Simulation summary

| crystal | symmetry | system | functional | smallest direct quasiparticle gap from G0W0 on top of HSE06 [eV] | excess of the smallest direct quasiparticle bandgap over the fundamental one in one-shot GW from HSE06 [eV] | experiment |
|---|---|---|---|---|---|---|
| Cs2Cd3S6 | C2/c, No. 15 | start: HSE06 | G₀W₀@HSE06 | 3.64 | 0.01 | - |
| ZnTe | Im-3 | start: HSE06 | G₀W₀@HSE06 | 3.28 | 0.02 | ZnTe (F-43m): band gap = 2.26 eV |
| Cs2Ba2OTe2 | I4/mmm, No. 139 | - | G₀W₀@HSE06 | 4.49 | 0.00 | - |